First-principles data

Crystal  Space group  Method  Mean atomic volume [Å3/atom]  expt.
GaAsHBr  P3m1  r²SCAN+rVV10  22  -
boron trioxide (B$_{2}$O$_{3}$)  #8  HSE06  15  B2O3 (P3121): volume 9.05 Å³/atom (diffraction)
NaSbSe$_{2}$  #15  r²SCAN+rVV10  26  -
CsKSb (cesium potassium antimonide)  #166  r²SCAN+rVV10  44  -